formula & space group & case & functional & remark & result & observed \\
\hline
ordered Ge$_{0.125}$Si$_{0.875}$ & Pmm2 & +1.5% shear strain between [100] and [010] & AM05 & - & calculated direct gap E$_g$,dir 0.541 eV & - \\
YScGaN$_3$ & Imm2 & - & GW (G0W0@PBE) & - & calculated VBM–CBM gap 1.77 eV & - \\
silver gallium oxide & P3m1 & - & LDA & - & volume 12.6 Å³/atom & AgGaO2 (Pna21): volume 13.59 Å³/atom (293 K, diffraction) \\
Bi$_2$RuFeO$_6$ & R3 & +4.5% shear strain between [1-100] and [0001] & PBEsol & - & net spin moment 0.39 μ_B/atom & - \\
MgHgZnO$_3$ & Cm & at 8 GPa & RPBE & - & calculated VBM–CBM gap 0.34 eV & - \\
Sc$_2$YN$_3$ & C2/m & - & SevenNet-0 (machine-learned potential) & - & bulk modulus B$_0$ 193 GPa & - \\
V$_3$Mn$_3$B$_4$ & Amm2 & - & PBE & - & cell parameter a 3.009 Å; lattice constant b 7.909 Å; cell length c 7.762 Å & - \\
NaCrSe$_2$ & C2/m & at 1 GPa & PBE & not the ground state & effective mass of electrons 0.50 m_e & - \\
ordered Sn$_{0.25}$Si$_{0.25}$Ge$_{0.5}$ & Cm & +2% uniaxial strain along [100] & GFN1-xTB (tight binding) & - & volume 25.4 Å³/atom & - \\
ordered Ta$_{0.5}$Nb$_{0.5}$P & Imm2 & - & PET-MAD-S 1.6 (machine-learned potential) & - & G$_{Hill}$ 97.95 GPa; E$_{VRH}$ 246.6 GPa; Poisson's ratio from the Hill-averaged bulk and shear moduli 0.259; longitudinal sound velocity v$_l$ (polycrystalline) 5.850 km s⁻¹; polycrystalline shear wave velocity 3.337 km s⁻¹; θ$_D$ from elastic constants 439.6 K & - \\
Co$_3$Pd$_2$Ni$_2$ & R3m & -1.6% biaxial strain in the (0001) plane & PBE & - & cell parameter a 2.574 Å; cell length c 44.34 Å; density 9.929 g/cm^3; average distance from each atom to its closest neighbor 2.512 Å; minimum distance from Pd to its nearest neighbors 2.574 Å; longest Pd bond length in the first coordination shell 2.673 Å & - \\
HfWO$_5$ & Pmn2$_1$ & - & PBE & doubtful & hole conductivity effective mass (directional harmonic mean) 4.103 m_e & - \\
Pd$_5$ZnSe & P4/mmm & - & PBEsol & without LO-TO splitting & maximum zone-center phonon frequency (no LO-TO splitting) 231 cm-1 & - \\
HfFeGe & P-62m & - & PBEsol & - & density 11.59 g/cm^3; average distance from each atom to its closest neighbor 2.512 Å; cell parameter a 6.438 Å; cell length c 3.676 Å; average nearest-neighbor distance at the 15-coordinate Hf site 2.960 Å & a = 6.57 Å (Guinier powder X-ray diffraction) \\
pyrite-type ruthenium disulfide & Pa-3 & at 6 GPa & B3LYP & - & calculated VBM–CBM gap 2.17 eV & RuS2 (laurite, Pa-3) at ambient pressure: band gap 1.4 eV (approximate value) \\
VTe2 & - & sheet & PBE & - & average distance from each atom to its closest neighbor 2.717 Å; geometric thickness (center to center of the outermost atoms) 3.505 Å; cell parameter a 3.597 Å; average nearest-neighbor distance at the 6-coordinate V site 2.717 Å & - \\